Heusler TiPd₂Sn was studied in TPSS, where its volume equals 16.5 Å^3/atom.

Within MACE-MPA-0 (machine-learned potential), TiAu4 in I4/m (+1.5% uniaxial strain along [100]) is found to have a volume of 17.5 Å^3/atom.

Hf₅Au in Cmmm was studied in r²SCAN, where its volume equals 21.1 Å^3/atom.

Within SevenNet-l3i5+D3(BJ) (machine-learned potential), Be3Hg2ZnS6 in P3m1 is found to have a volume of 18.4 Å^3/atom.

Within HISS, Ca₅NbO₆ in C2/m is found to have a volume of 13.1 Å^3/atom.

Experiment gives NaO (P-62m) a volume of 12.40 Å³/atom (diffraction). sodium peroxide in Cmce was studied in r²SCAN, where its volume equals 12.7 Å^3/atom.

Within PET-OMAD-S (machine-learned potential), Pb₆S₅ in C2/m (ε_biax = +1% in the (001) plane) is found to have a volume of 26.9 Å^3/atom.

Within r2SCAN+SOC, BaCuZnGa in R3m is found to have a volume of 23.5 Å^3/atom.

Within SevenNet-l3i5 (machine-learned potential), InFeF₆ in P-1 (uniaxially strained by -0.5% along [11-20]) is found to have a volume of 15.1 Å^3/atom.

YSi₂TaO₈ in I-4m2 was studied in MACE-MPA-0 (machine-learned potential), where its volume equals 11.4 Å^3/atom.

MnFe₂Hf₃Sb₆ in P-31m was studied in GGA-PBEsol, where its volume equals 20.1 Å^3/atom.

Within HSE, In2Ga2PSbAs2 in Pm is found to have a volume of 26.4 Å^3/atom.

Within GGA-PBEsol, FeCuN in P4/nmm (pressurized to 12 GPa) is found to have a volume of 8.9 Å^3/atom.

CoNi2InSb in P3m1 was studied in LDA, where its volume equals 14.7 Å^3/atom.

In experiments on NiS (P63/mmc), the volume is 13.71 Å³/atom (300 K, diffraction). Within GGA-PBEsol, hexagonal nickel(II) sulfide is found to have a volume of 12.7 Å^3/atom.

Within HSE, YTlSTe in R3m is found to have a volume of 31.0 Å^3/atom.

Y₂ScInN₄ in P4mm (ε_biax = -2% in the (001) plane) was studied in SCAN, where its volume equals 13.1 Å^3/atom.

Within HSEsol+SOC, CaCu₂Sn₂ in C2/m is found to have a volume of 20.7 Å^3/atom.

Within GGA-PBEsol, Ag₂GaScS₄ in I-4 is found to have a volume of 22.1 Å^3/atom.

CaNbVO₆ in Cm was studied in r²SCAN, where its volume equals 13.0 Å^3/atom.

Within GGA-PBEsol, Ce3GaN in Pm-3m is found to have a volume of 21.6 Å^3/atom.

CaNi₂LiZn₂ in P-3m1 was studied in r²SCAN, where its volume equals 16.3 Å^3/atom.

Within HSE06+D3(BJ), BiSbAs₂ in R3m (uniaxially strained by -1% along [1-100]) is found to have a volume of 25.8 Å^3/atom.

LaCu₄In in F-43m (ε_biax = -1% in the (001) plane) was studied in PET-OMat-S (machine-learned potential), where its volume equals 16.8 Å^3/atom.

Within PET-MAD-S 1.6 (machine-learned potential), MoRuAl in I4mm is found to have a volume of 14.2 Å^3/atom.

Sr₂AlSbO₆ in I4/m was studied in GGA-PBEsol, where its volume equals 11.7 Å^3/atom.

Within SevenNet-l3i5 (machine-learned potential), Ba₃SrCu₄Sb₄ in C2/m is found to have a volume of 28.8 Å^3/atom.

Within HSE, Nb₂CrMo₃ in R-3m is found to have a volume of 16.1 Å^3/atom.

Ag₂H₆N₂IBr in Pm was studied in TM, where its volume equals 14.2 Å^3/atom.

Within r²SCAN, NbVW in P3m1 is found to have a volume of 15.7 Å^3/atom.

CsYIn2Br3Cl3 in P1 was studied in HISS, where its volume equals 39.1 Å^3/atom.

CaNiF₆ in R-3 was studied in GGA-PBEsol, where its volume equals 13.0 Å^3/atom.